DFT (PBE) predicts that MnO (I4̄m2) has a highest spin moment of any atom of 4.037 μB. As measured, MnO (rock-salt, Fm-3m) has an ordered moment of 4.7 μB (for Mn). DFT (r2SCAN) gives CdCoV₂O₇ (Ima2) a highest spin moment of any atom of 2.700 μB. DFT (PBE) predicts that Fe₂₁Pt₂C₆ (Fm3̄m) has a highest spin moment of any atom of 2.690 μB. DFT (PBE) gives V₇Ni₆C₈ (P6/m) a highest spin moment of any atom of 1.910 μB. DFT (PBE) gives Nb₃Ru₂NiC₃ (Pmma) a highest spin moment of any atom of 0.000 μB. DFT (r2SCAN) predicts that Co2Cr2Nb2O9 (Cc) has a highest spin moment of any atom of 3.590 μB. DFT (r2SCAN) gives VWSe₄ (P6̄m2) a highest spin moment of any atom of 1.061 μB. rSCAN predicts that FeCl₂ (C2/m) (remark: not the ground state) has a highest spin moment of any atom of 3.585 μB. Measurements on FeCl2 (hexagonal, R-3m) find an ordered moment of 4.4 μB (for Fe, neutron diffraction). DFT (PBE) predicts that MnS (P63/mmc) (-1.2% uniaxial strain along [0001]) has a highest spin moment of any atom of 3.918 μB, an E_strained − E_unstrained of 1.091 meV/atom and a longitudinal stress in uniaxial tension (+) or compression (−) of -1.635 GPa. Measurements on unstrained MnS (α, Fm-3m) find an ordered moment of 5 μB (for Mn, 4.2 K). DFT (PBEsol) gives Sr2TiMnO6 (P4/mmm) (-1.6% biaxial strain in the (001) plane) (remark: not the ground state) a highest spin moment of any atom of 2.548 μB, an E_strained − E_unstrained of 7.591 meV/atom and a mean in-plane stress σ∥ (positive = tensile) of -6.765 GPa. DFT (PBE) gives TaFeAs (Pnma) a highest spin moment of any atom of 0.000 μB. PBE+U predicts that EuFe₂Ga₉ (P6/mmm) has a highest spin moment of any atom of 6.750 μB. MS2 predicts that GdY₂N₃ (P3̄m1) has a highest spin moment of any atom of 6.848 μB. DFT (r2SCAN) predicts that CoCr₃O₇ (R3̄) has a highest spin moment of any atom of 2.810 μB. PBE0 predicts that ilmenite CoTiO₃ has a highest spin moment of any atom of 2.600 μB. Experimentally, it has an ordered moment of 3.08 μB (ilmenite, for Co, 1.5 K, neutron powder diffraction). WC predicts that Ba2CrSi2O8 (P4bm) has a highest spin moment of any atom of 1.888 μB. PBE+U predicts that CaCu₂VF₈ (I4̄) has a highest spin moment of any atom of 1.930 μB. DFT (PBEsol) gives CaRuO₂S (P4/mmm) (on the lattice of SrRuO2S) (remark: doubtful) a highest spin moment of any atom of 0.337 μB. PW91+U gives NiO (R3̄m) a highest spin moment of any atom of 1.707 μB. Measurements on it find an ordered moment of 2 μB (rhombohedral, for Ni, neutron diffraction). DFT (PBE) predicts that Cu₂GaVSe₄ (I4̄) (on the lattice of Cu2GaAlSe4) has a highest spin moment of any atom of 1.785 μB. PBE+U gives K₂CoAs₂O₇ (P4̄2₁m) a highest spin moment of any atom of 2.710 μB. PBE+U gives Li2GdLaSi3 (Cmcm) a highest spin moment of any atom of 6.920 μB. DFT (PBEsol) predicts that perovskite TiFeO₃ (Pnma) (+2% biaxial strain in the (100) plane) (remark: not the ground state) has a highest spin moment of any atom of 3.580 μB, an E_strained − E_unstrained of 6.188 meV/atom and a mean in-plane stress σ∥ (positive = tensile) of 5.316 GPa. In experiments on unstrained TiFeO3 (ilmenite, R-3), the ordered moment is 4 μB (for Fe). DFT (PBE) gives MnAlO3 (P-1) (-2.4% biaxial strain in the (001) plane) a highest spin moment of any atom of 3.483 μB, an E_strained − E_unstrained of 13.90 meV/atom and a mean in-plane stress σ∥ (positive = tensile) of -9.507 GPa. DFT (PBE) gives CdCrGe (Pnma) a highest spin moment of any atom of 3.050 μB. PBE+U predicts that β-Mn2V2O7 (C2/m) (+3% biaxial strain in the (100) plane) has a highest spin moment of any atom of 4.646 μB, an E_strained − E_unstrained of 7.442 meV/atom and a mean in-plane stress σ∥ (positive = tensile) of 3.090 GPa. Measurements on unstrained Mn2V2O7 (alpha, triclinic, P-1) find an ordered moment of 5.19 μB (single crystal, for Mn, 4 K, single-crystal neutron diffraction refinement). PBE+U predicts that Sr2PVO6 (I4/mmm) has a highest spin moment of any atom of 1.860 μB. PBE+D3(BJ) predicts that Re₄S₅SeTe₂ (P3m1) (at 2 GPa) (remark: doubtful) has a highest spin moment of any atom of 0.180 μB. DFT (PBE) predicts that Pb₂TiTaO₆ (P4/mmm) (remark: doubtful) has a highest spin moment of any atom of 0.141 μB. HSE03 gives CuZnO2 (P-4m2) a highest spin moment of any atom of 0.643 μB. hybrid DFT (HSE06) predicts that Ba3SrMn4O12 (P-3m1) (remark: not the ground state) has a highest spin moment of any atom of 3.021 μB. mBJ predicts that CdMn3Te4 (R3m) (+0.8% biaxial strain in the (0001) plane) has a highest spin moment of any atom of 4.455 μB.